Calculated properties

* BiPO$_{4}$ (I4$_{1}$/a): r²SCAN mean atomic volume 12 Å³/atom; vs observed: BiPO4 (P21/m): volume 13.44 Å³/atom (diffraction)
* HfMo2O5 (C2/m): r²SCAN calculated E$_{gap}$ 0.0 eV